First-principles data

| formula | symmetry | expt. | theory | result |
|---|---|---|---|---|
| PdSe | P42/mbc | volume 19.50 Å³/atom (153 K, diffraction) | BLYP | atomic volume 21.9 Å^3/atom |
| orthorhombic NaBaP3O9 | P212121 | - | RPBE | ΔE_f -2.28 eV atom⁻¹ |
| ScF3 | Pm-3m | volume 16.15 Å³/atom (300 K, diffraction) | HSE | atomic volume 16.4 Å^3/atom |
| B2 ScPt | Pm-3m | a = 3.268 Å (CsCl type) | GGA-PBEsol | cell parameter a 3.260 angstrom |